Calculated properties

With r2SCAN, we obtain for erbium niobate (ErNbO4) in C2/c a heat of formation of -3.49 eV per atom.
Calculations on magnesium orthotellurate (Mg3TeO6) in R-3 with derived from HSE06, and from the study of self-trapping (r²SCAN+rVV10, with the carrier's self-interaction removed), with any spin-orbit correction yield a calculated self-trapped electron level above the VBM (any SOC correction included in the gap) of 3.16 eV.
With DD-r²SCANH with spin-orbit coupling, we obtain for InNb3O9 in P2_1 an energy by which the lowest direct gap exceeds the band gap with the DD-r2SCANH functional of 0.13 eV.
With r2SCAN, we obtain for YAg8 in I4/mmm (slab: large) (remark: −1.06 eV on another face) an energy of adsorption of H2O (r²SCAN meta-GGA) of -0.32 eV.
Calculations on the (10-10) face of chromium titanium aluminum carbide (TiCr2AlC2) in P6_3/mmc with r2SCAN yield an E_ad (intact H2, r2SCAN) of -0.30 eV.
Calculations on Cd2SeS(112) in P-4m2 with r2SCAN yield an IP of 6.09 eV.
Calculations on Sc6Ga2O in Fm-3m with r²SCAN+rVV10 yield a heat of formation of -1.07 eV per atom.
With r2SCAN, we obtain for tetragonal Mn3Ge in I4/mmm a volume of 12.8 Å^3/atom.
Calculations on B2 iron rhodium in Pm-3m with r2SCAN yield a G of 86 GPa and a Young's modulus E of 227 GPa. Experiment gives FeRh (Pm-3m) a Young's modulus of 170 GPa (measured Young's modulus).
Calculations on the (001) surface of ZrCu in Cm with the study of adsorption in BEEF-vdW (on RPBE's structures) yield a Bayesian error estimate σ for the adsorption energy of oxygen (BEEF-vdW) of 0.27 eV.
Calculations on CaAl2Se4(011) in Cccm with r2SCAN yield a specific surface energy of 0.19 J/m².
With r²SCAN+rVV10, we obtain for the (111) surface of Nb3Sb2Te5 in I-43m (remark: may be polar) a specific surface energy of 1.12 J/m².
Calculations on La2Au3Sb in Pmm2 with r²SCAN+rVV10 yield a bulk modulus of 84 GPa.
With r2SCAN, we obtain for K2NiF4-type K2MgF4 a heat of formation of -3.40 eV per atom.
Calculations on the (110) surface of MnRh in Pm-3m with r2SCAN yield a specific surface energy of 1.95 J/m².
With a learned potential, we obtain for Sc4NiAl in F-43m (pair: Al Ni) a minimum MLIP antisite pair formation energy (cells relaxed with the MLIP, not with DFT) of 0.74 eV and an energy above the parent crystal of the most favorable other chemical ordering, from a machine-learning interatomic potential in cells optimized by it and not by DFT (smallest cells, or any if clearly below the parent) of 19 meV atom⁻¹.
With r2SCAN, we obtain for Mg2NbN3 in C2/c a heat of formation of -1.25 eV per atom.
Calculations on CaReN3 in C2/c with r2SCAN yield a volume of 15.5 Å^3/atom.
With HSE06 with spin-orbit coupling where it matters, at 300 K, we obtain for LuGaO3 in P6_3cm a m*_DOS,e (HSE06) of 0.37 m_0.
Calculations on SrNi2BiSb in P2_1/m with r2SCAN yield a heat of formation of -0.45 eV per atom.
With scattering in proportion to the density of states in r²SCAN with spin-orbit coupling, we obtain for Cu2GeSe2S in Cc (temperature: 300) a thermopower of the undoped material at 300 K with DOS-proportional scattering of -181 μV K⁻¹.
Calculations on thorium digermanide (ThGe2) in Cmmm with r2SCAN yield a calculated band gap of 0.00 eV.
With r2SCAN, we obtain for Ba2MgCu2(031) in Immm a specific surface energy of 0.43 J/m².
Calculations on KBe4P3 in P4/mmm with r2SCAN yield a mass per unit volume of 2.22 g/cm³, an energy above the convex hull of competing phases of -45 meV atom⁻¹ and an atomization energy per atom of 3.75 eV per atom.
Calculations on a neutral vacancy on the O sublattice in MgZn4O5 in Cmc2_1 with r2SCAN yield a change in net spin moment caused by a single vacancy of 0.00 μB.
Calculations on TiNbB3 in Cmcm with r2SCAN yield a heat of formation of -0.99 eV per atom.
With r2SCAN, we obtain for Te in an interstitial position in Ti8GaC4 in I4/m (remark: with one Ga atom pushed out of its site) a volume change on inserting one Te atom of 26.2 Å^3.
With r2SCAN, we obtain for pyrite-type CdS2 in Pa-3 a mass per unit volume of 4.59 g/cm³, an energy above the convex hull of competing phases of 51 meV atom⁻¹ and an atomization energy per atom of 2.80 eV per atom.
Calculations on N replacing Se in HgZn3Se4 in Pmn2_1 with the study of a defect (r²SCAN+rVV10, against HSE06's band edges) yield a defect formation energy E_f (E_F at midgap, most favorable chemical potentials) of 2.94 eV.
With r2SCAN, we obtain for Zr4Cu2N in Fd-3m a volume of 16.6 Å^3/atom.
Calculations on Ca4Ag3Zn in Pmm2 with r²SCAN+rVV10 yield a heat of formation of -0.27 eV per atom.
Calculations on SrRhSi2 in Cmcm with r2SCAN yield a magnetization M of 0.00 Bohr magnetons per atom.